formula, symmetry, case, theory, remark, result, experimental value
Ga2AlBN4, Cm, under an applied pressure of 4.5 GPa, rVV10, doubtful, hole effective mass m_h* harmonically averaged over directions 0.933 m0, -
In2Ge4O11, P-1, -, MACE-MPA-0+D3(BJ) (machine-learned potential), -, cell volume per atom 16.5 Å³/atom, -
Ba2TiSnO6, Fm-3m, (001) plane strained biaxially by +1.6%, r2SCAN, -, cell volume per atom 13.7 Å³/atom, -
Pb3Zr2HfO9, Pm, on the lattice of Pb3Zr2TiO9, PBEsol, -, computed band gap E_g 2.41 eV, -
SrCu2O2, I41/amd, (001) plane strained biaxially by -1.6%, rigid-ion Morse (force field), doubtful: it relaxed to a cell whose proportions differ from the given one's by over 8%, cell volume per atom 13.3 Å³/atom, -
Sr7CaTi8O24, Pm-3m, (111) plane strained biaxially by +0.5%, PBE, -, computed smallest valence-to-conduction band gap at the same k-point 1.776 eV, -
NaMnS2O8, P321, -, r2SCAN, -, "computed lowest unoccupied minus highest occupied band energy on the Brillouin-zone sampling grid (can exceed the band gap, 0 if smaller than 0.1 eV) 0.00 eV", -
NiSi, Pmmn, under an applied pressure of 8 GPa, GFN1-xTB (tight binding), doubtful: it relaxed to a cell whose proportions differ from the given one's by over 8%, cell volume per atom 12.5 Å³/atom, NiSi (Pnma) at ambient pressure: volume = 12.15 Å³/atom (diffraction)
ScGe2SbS5, -, "sheet, -2% biaxial strain in its plane", PBE, doubtful, E_vac − E_CBM 5.53 eV, -
InGa2PAs2, P3m1, -1.2% [1-100] uniaxial strain, GFN1-xTB (tight binding), -, energy relative to the unstrained structure 0.795 meV/atom; uniaxial stress (tension positive) -0.886 GPa, -
GaP, -, -, PBE, -, cell volume per atom 20.9 Å³/atom, volume = 20.24 Å³/atom (diffraction)
InGaAsBi, P3m1, -, SevenNet-l3i5 (machine-learned potential), -, cell volume per atom 32.0 Å³/atom, -